{"compound": "TaRhAl2", "space_group": "P4/mmm", "system": "on the lattice of TaRhCo2", "method": "PBEsol", "lowest optical phonon at the zone centre (negative if imaginary) [cm⁻¹]": 191.5, "resistivity from phonons at 300 K (in the basal plane) [μΩ cm]": 7.374, "resistivity from phonons at 300 K (along c) [μΩ cm]": 15.51, "electron-phonon coupling constant λ": 0.288, "electrons' mean free path at 300 K [nm]": 12.04}
{"compound": "rock-salt HfC", "space_group": "Fm-3m", "method": "PBE", "formation energy [eV per atom]": -1.0, "expt.": "formation enthalpy = -218.8 kJ/mol"}
{"compound": "LiNCO", "space_group": "R3m", "method": "r²SCAN", "remark": "doubtful", "hole mass (harmonic mean over directions) [m_e]": 1.999}
{"compound": "w-BN", "space_group": "P6_3mc", "system": "at 7.5 gigapascals", "method": "GFN1-xTB (tight binding)", "mean electron effective mass [electron masses]": 1.08}
{"compound": "NaP3", "space_group": "R-3m", "method": "WC", "volume [Å³ per atom]": 31}
{"compound": "rock-salt ScS", "space_group": "Fm-3m", "system": "at 7.5 GPa", "method": "LDA", "density of states within about 0.2 eV of the Fermi level [states/eV per atom]": 0.453, "mean Fermi velocity [10⁵ m/s]": 8.095, "shear modulus (Hill average) [GPa]": 74.42, "Young's modulus (Hill average) [GPa]": 191.6, "elastic constant C11 [GPa]": 375.8, "elastic constant C12 [GPa]": 37.01}
{"compound": "HfTaC2", "space_group": "P4/nmm", "method": "PBEsol", "elastic constant C33 [GPa]": 671.5, "elastic constant C44 [GPa]": 192.8, "Poisson's ratio (Hill average)": 0.199, "longitudinal speed of sound in a polycrystal [km/s]": 6.540, "transverse speed of sound in a polycrystal [km/s]": 4.009, "elastic Debye temperature [K]": 583.3}
{"compound": "RuCu2Al", "space_group": "F-43m", "method": "PBEsol", "bulk modulus [GPa]": 192}
{"compound": "half-Heusler MgNiBi", "space_group": "F-43m", "method": "PBEsol", "remark": "without LO-TO splitting", "highest zone-center phonon frequency [cm⁻¹]": 231}
{"compound": "GaAl2P2As", "space_group": "I-4m2", "method": "SCAN", "transverse speed of sound in a polycrystal [km/s]": 3.918, "elastic Debye temperature [K]": 468.5}
{"compound": "hexagonal Li3P", "system": "+2% equibiaxial strain in (0001)", "method": "PBEsol+D3", "theoretical band gap [eV]": 0.7}
{"compound": "ordered Zr0.25Ti0.75N", "space_group": "Pm-3m", "method": "PBEsol", "density [g/cm³]": 6.007, "mean distance to the nearest neighbour [Å]": 2.158, "lattice constant a [Å]": 4.316, "mean distance from Ti to its 6 nearest neighbours [Å]": 2.158, "mean distance from Zr to its 6 nearest neighbours [Å]": 2.158}
{"compound": "ordered Ge0.25Si0.75", "space_group": "P-4m2", "system": "sheared by +3% between the [110] and [001] axes", "method": "HSE06", "theoretical smallest direct gap [eV]": 1.275}
{"compound": "MoTaW2", "space_group": "P4mm", "method": "optB88-vdW", "volume [Å³ per atom]": 16}
{"compound": "Al2BP3", "space_group": "P3m1", "system": "-2.4% equibiaxial strain in (0001)", "method": "PBEsol", "strain normal to the (0001) plane [%]": 1.106}
{"compound": "Rb2PtTe2", "space_group": "Immm", "method": "PBEsol", "density [g/cm³]": 6.034, "mean distance to the nearest neighbour [Å]": 3.028, "lattice constant a [Å]": 4.001, "lattice constant b [Å]": 7.996, "lattice constant c [Å]": 10.69, "mean distance from the Te site to its 2 nearest neighbours [Å]": 2.640}
{"compound": "sphalerite (ZnS)", "system": "-1% equibiaxial strain in (001)", "method": "Stillinger-Weber (force field)", "energy relative to the unstrained cell [meV/atom]": 1.160, "mean in-plane stress, positive in tension [GPa]": -0.984}
{"compound": "fluorite-type LaH2", "space_group": "Fm-3m", "system": "-1% biaxial strain in the (001) plane", "method": "PBEsol", "resistivity times mean free path, ρλ (in the basal plane) [10⁻¹⁶ Ω m²]": 16.39, "resistivity times mean free path, ρλ (along c) [10⁻¹⁶ Ω m²]": 17.17, "energy relative to the unstrained cell [meV/atom]": 0.786, "mean in-plane stress, positive in tension [GPa]": -0.848}
{"compound": "NaLi2F3", "space_group": "Immm", "method": "PBE+D3(BJ)", "volume [Å³ per atom]": 10}
{"compound": "Al3P2Sb", "space_group": "Imm2", "method": "TPSS", "volume [Å³ per atom]": 23}
{"compound": "TiMoN", "space_group": "I-4m2", "method": "PET-OMAD-S (machine-learned potential)", "bulk modulus [GPa]": 221}
{"compound": "2H-Si", "method": "GFN1-xTB (tight binding)", "remark": "without LO-TO splitting", "highest zone-center phonon frequency [cm⁻¹]": 439, "expt.": "highest zone-centre phonon = 516 cm⁻¹ (4-layer polytype, powder, Raman at room temperature)"}
{"compound": "CuIr", "space_group": "P4/mmm", "method": "optB86b-vdW", "volume [Å³ per atom]": 13}
{"compound": "AgCuSb2", "space_group": "P-3m1", "method": "r²SCAN", "volume [Å³ per atom]": 22}